Simulation summary

At the DFT-LDA level, BaRuB (space group P4/nmm) shows a theoretical band gap of 0.0 eV.
At the r2SCAN meta-GGA level, Ca$_2$Pd$_2$Sn(101) surface (space group No. 15) shows a surface energy of 0.8 J/m2.
At the Boltzmann equation in PET-OMat, on a structure that the potential relaxed and DFT didn't level, PbMn$_2$O$_6$ (space group No. 162) (temperature: 300) (remark: without scattering by spins) shows a mean lattice thermal conductivity at 300 K by the Boltzmann equation in a learned potential of 13.05 W/(m K), a lattice thermal conductivity in its best direction at 300 K by the Boltzmann equation in a learned potential of 13.46 W/(m K), a lattice thermal conductivity in its worst direction at 300 K by the Boltzmann equation in a learned potential of 12.21 W/(m K), a ratio of the best direction's lattice thermal conductivity to the worst's at 300 K by the Boltzmann equation in a learned potential of 1.10, a mean lattice thermal conductivity with one isotope of each element at 300 K by the Boltzmann equation in a learned potential of 13.09 W/(m K) and a lattice thermal conductivity along a at 300 K by the Boltzmann equation in a learned potential of 13.46 W/(m K).
According to r2SCAN+rVV10, ZnSnSbP (space group Cc) has an energy of formation of -0.1 eV/atom.
At the rev-vdW-DF2 level, HfCuSiAs (space group P4/nmm) shows a density of 9.01 g/cm³, an energy above competing phases of 2 meV/atom and a states at Fermi level of 0.17 per eV per atom.
According to r2SCAN meta-GGA, PuIn$_2$Sb (space group No. 123) has an energy of formation of -0.5 eV/atom.
According to PBEsol, with HSE06's band energies, ordered Cd$_{0.75}$Zn$_{0.25}$S (space group No. 215) (carriers: holes) has a hole mobility from full matrix elements, along the best axis of 30 cm²/(V s), a weighted hole mobility, the mobility times the density-of-states mass to the power 3/2 of 69 cm²/(V s), a momentum relaxation time of holes of 18 fs, a size of the Seebeck coefficient with 10¹⁸ holes per cm³, by that model of 540 μV/K, an acoustic phonons' share of the holes' resistance, to the nearest 5% of 10 % and a holes' density-of-states mass on HSE06's bands of 1.74 mₑ.
At the r2SCAN, for the best-conducting or the mean polarisation level, Hf$_4$NiBi$_2$ (space group No. 140) (remark: above a zero of ε1 at 0.34 eV that is too damped to count) shows an energy of the lowest plasmon for the best-conducting or the mean polarisation of 16.77 eV.
At the HSE06+D3 level, Ho$_2$O$_2$Se (space group No. 164) (remark: 4f levels left out) shows a theoretical least direct gap of 3.35 eV.
According to r2SCAN with the coupling to phonons, La$_4$HgTe$_3$ (space group No. 221) has a Sommerfeld coefficient γ in r2SCAN of 16.36 mJ/(mol K²).
According to DD-r2SCANH with spin-orbit coupling, KCuZnTe$_2$ (space group No. 119) has a theoretical band gap of 2.1 eV.
At the r2SCAN meta-GGA level, Zn$_2$Ga$_2$O$_5$ (space group No. 63) shows a net moment of 0.0 μB/atom.
At the HSE06 hybrid DFT level, pseudobrookite Sc$_2$TiO$_5$ shows an energy of formation of -3.5 eV/atom.
Experiment gives RuO2 (P42/mnm) a work function of 4.9 eV. At the r2SCAN meta-GGA level, RuO$_2$(100) surface (space group No. 141) shows a work function of 5.0 eV.
According to r2SCAN+rVV10, YTh3 (space group Pm-3m) has a bulk modulus of 52 GPa.
At the an optimally tuned hybrid (PBE-based, with a spin-orbit correction) level, Zn$_2$GaO$_2$N (space group No. 186) shows a theoretical excess of the least direct gap over the band gap, by the optimally tuned hybrid of 0.00 eV.
According to HSE06 hybrid DFT, CaPr$_2$BeO$_5$ (space group No. 33) (remark: 4f levels left out) has a theoretical least direct gap of 5.51 eV.
According to r2SCAN meta-GGA, Mg3ReN4 (space group Pmn21) (remark: without spin-orbit coupling) has a theoretical band gap of 0.1 eV.
According to r2SCAN meta-GGA, ScCu$_2$ (space group No. 74) has an energy of formation of -0.2 eV/atom.
Experiment gives CaGe2O5 (P1) a volume of 11.28 Å³/atom (diffraction). At the r2SCANh level, post-titanite CaGe$_2$O$_5$ shows a volume of 11 Å³/atom.
According to r2SCAN meta-GGA, FeCo$_3$Ge(11$\bar{2}$0) surface (space group No. 160) has a surface energy of 1.9 J/m2.
At the r2SCAN+U level, K$_2$Cu$_9$CdV$_6$O$_{26}$ (space group No. 6) shows a bulk modulus of 97 GPa.
According to HSE06 hybrid DFT, ordered Mg$_{0.8}$Zn$_{0.2}$Se (space group No. 36) has a theoretical least direct gap of 3.38 eV.
According to r2SCAN meta-GGA, Li$_8$TaO$_6$ (space group No. 2) has an energy of formation of -2.2 eV/atom.